Calculations on M'-LuTaO4 (P2/c) with DFT (PBEsol) yield a volume of 11.8 Å³ per atom. Measurements on it find a volume of 11.92 Å³/atom (diffraction).
With DFT (r2SCAN), we obtain for MnFe4Co2Ni3 (P4mm) a density of states within about 0.2 eV of the Fermi level of 0.683 states/eV per atom, a spin polarisation near the Fermi level of -55.15 % and a largest spin moment on one atom of 3.326 μB.